Calculations on AgBr (P-3m1) with HSE yield an atomic volume of 29.9 Å3/atom. In experiments on AgBr (Fm-3m), the volume is 24.07 Å³/atom (diffraction). With r²SCAN, we obtain for Li3UO4 (I4/mmm) a compression modulus of 104 GPa. With GGA-PBE, we obtain for AlScMg2O5 (P63mc) a magnetization M of 0.00 Bohr magnetons per atom. With GGA-PBE, we obtain for Ga2MgSc2 (P4/mbm) a density of 4.18 g cm⁻³, an energy relative to the most stable decomposition products of -17 meV atom⁻¹, a cohesive energy of the solid of 3.51 eV/atom and a density of states at the Fermi level of 0.75 per eV per atom. Calculations on CuNiTi4 (P4/mmm) with r²SCAN yield a magnetization M of 0.00 Bohr magnetons per atom. With r2SCAN+rVV10, we obtain for Rb4PdC16Br6 (Cm) a density of 3.55 g cm⁻³ and a cohesive energy of the solid of 5.79 eV/atom. With r2SCAN+rVV10, we obtain for VTiO4 (P21) an atomic volume of 10.1 Å3/atom. With r²SCAN, we obtain for Sr2BC3N3 (Cm) a density of 2.99 g cm⁻³, an energy relative to the most stable decomposition products of 449 meV atom⁻¹ and a cohesive energy of the solid of 5.63 eV/atom.